Computed values

Within r2SCAN, Mg2RhGeSi in C2/m is found to have a Rh 4d PDOS per atom integrated over occupied states of 8.6, a rhodium 4d band centre (filled states only, Fermi level at zero) of -3.23 eV, a Ge 4s PDOS per atom integrated over occupied states of 1.6, a germanium 4s band centre (filled states only, Fermi level at zero) of -8.74 eV, a Ge 4p PDOS per atom integrated over occupied states of 3.7 and a germanium 4p band centre (filled states only, Fermi level at zero) of -2.95 eV.
Within HSE06, Fr2AgInI6 in Fm-3m, No. 225 is found to have a calculated minimum vertical gap between the valence and conduction bands of 0.12 eV and a calculated fundamental gap including spin–orbit effects of 0.00 eV.
Within r2SCAN, Y6NiIr in Pmc21, No. 26 is found to have a Ni magnetic moment of 0.07 μB and an Ir magnetic moment of 0.03 μB.
Within r2SCAN+rVV10, Y8PtGe3Te4 in R-3m is found to have a dNN(Y–Ge) of 2.88 Å, a dNN(Y–Pt) of 2.88 Å and a dNN(Y–Te) of 3.14 Å.
C12H15ClO3 in P-1, No. 2 was studied in r2SCAN+rVV10, where its single-crystal elastic constant C24 equals 1.5 GPa, its single-crystal elastic constant C25 equals -1.0 GPa, its single-crystal elastic constant C26 equals -2.8 GPa, its single-crystal elastic constant C34 equals 1.5 GPa, its single-crystal elastic constant C35 equals 10.4 GPa and its single-crystal elastic constant C36 equals 2.6 GPa.
LaCu2Al2 in I4/mmm, No. 139 was studied in r2SCAN, where its N(EF) equals 0.56 per eV per atom.
Within r2SCAN+U, CuMgMn4O8 in P1 is found to have an atomic volume of 11 A^3/atom.
Within r2SCAN, Zn2P3Cl in C2/c, No. 15 is found to have a Zn 3d PDOS per atom integrated over occupied states of 10, a normalized first moment of the occupied Zn 3d projected density of states about the VBM of -6.67 eV, a P 3p PDOS per atom integrated over occupied states of 3.8, a normalized first moment of the occupied P 3p projected density of states about the VBM of -3.45 eV, a Cl 3p PDOS per atom integrated over occupied states of 5.7 and a normalized first moment of the occupied Cl 3p projected density of states about the VBM of -3.33 eV.
Within r2SCAN, HfZrPd in P4/nmm, No. 129 is found to have a Zr quadrupolar coupling constant CQ (absolute value) of 12.7 MHz, a frequency of the uppermost Zr NQR line of 3.82 MHz, an electric field gradient (EFG) Vzz at palladium nuclei of -6.37 ×10²¹ V/m², an EFG asymmetry (Pd) of 0.00, a Pd quadrupolar coupling constant CQ (absolute value) of 102 MHz and a frequency of the uppermost Pd NQR line of 30.5 MHz.
In experiments on TaTe2 (C2/m), the band gap is 0 eV (metallic, no gap). 1T-TaTe2 in P-3m1, No. 164 was studied in r2SCAN+rVV10, where its calculated fundamental gap including spin–orbit effects equals 0.00 eV.
Within r2SCAN, CaPt2Zn5 in Immm (remark: metallic, and in good metals electrons carry most of the heat) is found to have a B/G of 3.14, a speed of longitudinal sound waves of 3.47 km/s, a vt of 1.64 km/s, a vm of 1.85 km/s, a θD of 211 K and a κL,min of 0.55 W/mK.
In3Ga2Sn3 in Immm was studied in r2SCAN, where its L* value equals 95, its CIELAB red-green coordinate a* equals 0.00, its colour coordinate b* equals -1 and its CIE 1976 a,b chroma equals 1.
Ag(HF2)F2 in Cmcm, No. 63 was studied in r2SCAN+rVV10, where its electron DOS effective mass equals 16 m_0, its CB effective density of states at 300 K equals 1.5e+21 cm^-3, its splitting between the lowest and second-lowest conduction bands equals 0.00 eV, its effective mass of a hole (m*h) equals 3.3 m_0, its valence-band density-of-states effective mass equals 12 m_0 and its effective density of states for holes at T = 300 K equals 1e+21 cm^-3.
LaPd3Rh4O12 in Im-3, No. 204 was studied in r2SCAN, where its Pd magnetic moment equals 0.03 μB and its Rh magnetic moment equals 0.09 μB.
Within r2SCAN+rVV10 shifted to the HSE06 gap, Mg2GeTe4 in Pnma, No. 62 is found to have a refractive index for 589 nm light polarised parallel to the a-axis of 3.30, a RI at 589 nm (along b) of 3.20 and an index of refraction for c-polarized light (589 nm) of 3.82.
Within r2SCAN, Y2MnAlC in P4/mmm, No. 123 is found to have a highest spin moment in any atom-centred sphere of 3.02 μB.
Sc5MgGa3 in P63/mcm, No. 193 was studied in r2SCAN, where its average Bader volume of Sc equals 13.4 Å3, its average Bader volume of Mg equals 8.5 Å3 and its average Bader volume of Ga equals 34.5 Å3.
Within r2SCAN, Gd3IO8 in Cmcm, No. 63 is found to have a Gd 5d PDOS per atom integrated over occupied states of 1.1, a normalized first moment of the occupied Gd 5d projected density of states about the VBM of -2.42 eV, a Gd 4f PDOS per atom integrated over occupied states of 7.1, a normalized first moment of the occupied Gd 4f projected density of states about the VBM of -2.35 eV, an I 5p PDOS per atom integrated over occupied states of 1.4 and a normalized first moment of the occupied I 5p projected density of states about the VBM of -6.27 eV.
Ra2YbB6O12 in R-3, No. 148 was studied in r2SCAN, where its plasma energy ħω_p equals 0.75 eV, its root mean square (RMS) electron velocity on the Fermi surface equals 1.50 ×10⁵ m/s, its ρλ equals 325 ×10⁻¹⁶ Ω m², its minimum plasma frequency equals 0.69 eV, its maximum Drude plasma frequency equals 0.86 eV and its ρ × λ (best axis) equals 278 ×10⁻¹⁶ Ω m².
Within r2SCAN, BaLaAu2 in Pmn21, No. 31 is found to have a spectral extent of optical hyperbolicity of 0.00 eV and an average interband dielectric loss factor ε″ over the 800–2500 nm band of 36.
C13H9Cl2N5OS2 in P-1, No. 2 was studied in r2SCAN+rVV10, where its electric field gradient (EFG) Vzz at oxygen nuclei equals -17.7 ×10²¹ V/m², its EFG asymmetry (O) equals 0.32, its O quadrupolar coupling constant CQ (absolute value) equals 11.0 MHz and its frequency of the uppermost O NQR line equals 3.23 MHz.
Within r2SCAN, Na2Ca2Ta3O10 in I4/mmm, No. 139 is found to have a real part of the dielectric function at 633 nm of 2.2 and an imaginary part of the dielectric function at 633 nm of 0.21.
Within r2SCAN, YbFe5P3 in Pnma is found to have a dNN(Fe–P) of 2.27 Å and a dNN(Yb–P) of 2.79 Å.
Within r2SCAN, Au4In3Sn in I4/mmm, No. 139 is found to have a single-crystal elastic constant C11 of 129 GPa, a single-crystal elastic constant C12 of 46.9 GPa, a single-crystal elastic constant C13 of 48.0 GPa, a single-crystal elastic constant C33 of 140 GPa, a single-crystal elastic constant C44 of 0.5 GPa and a single-crystal elastic constant C66 of 1.7 GPa.
C7H4Ag3O5P in P21/c, No. 14 was studied in r2SCAN+rVV10 shifted to the HSE06 gap, where its photon energy at which the direct absorption coefficient reaches 1 μm⁻¹ equals 3.66 eV, its calculated absorption onset energy minus bandgap equals 0.53 eV, its photon energy at which the direct absorption coefficient reaches 10 μm⁻¹ equals 4.08 eV, its direct contribution to the absorption coefficient at 589 nm equals 0.00 per μm and its maximum theoretical PV efficiency for a 0.5-micrometer-thick absorber (direct absorption only) equals 1.3 %.
Within r2SCAN+rVV10, La6As2PS3 in C2/m, No. 12 is found to have a mean Bader charge on lanthanum atoms of 1.64 e, a mean Bader charge on arsenic atoms of -1.76 e, a mean Bader charge on phosphorus atoms of -1.84 e and a mean Bader charge on sulfur atoms of -1.50 e.
BaPd5 in P6/mmm was studied in r2SCAN, where its partial DOS of Ba 5d states at EF per eV and Ba atom equals 0.21 and its partial DOS of Pd 4d states at EF per eV and Pd atom equals 0.93.
KN2SO2F5 in P21/m, No. 11 was studied in r2SCAN+rVV10, where its valence-band density-of-states effective mass equals 17 m_0, its effective density of states for holes at T = 300 K equals 1.8e+21 cm^-3 and its valence-band separation Ev1 − Ev2 equals 0.00 eV.
IrO3 in P6322, No. 182 was studied in r2SCAN, where its interband imaginary permittivity ε″ at 3 eV equals 8.4 and its interband imaginary permittivity ε″ at 5 eV equals 3.0.
Within r2SCAN+U+rVV10, Na2CuMnI6 in R3 is found to have an E_form of -0.8 eV atom⁻¹.
Within r2SCAN+rVV10, Cs2PbI4 in C2/m, No. 12 is found to have a mean Bader charge on cesium atoms of 0.82 e, a mean Bader charge on lead atoms of 1.02 e and a mean Bader charge on iodine atoms of -0.66 e.
Within r2SCAN, Y12Cu5Sn in Immm is found to have an electric field gradient (EFG) Vzz at tin nuclei of 5.02 ×10²¹ V/m² and an EFG asymmetry (Sn) of 0.74.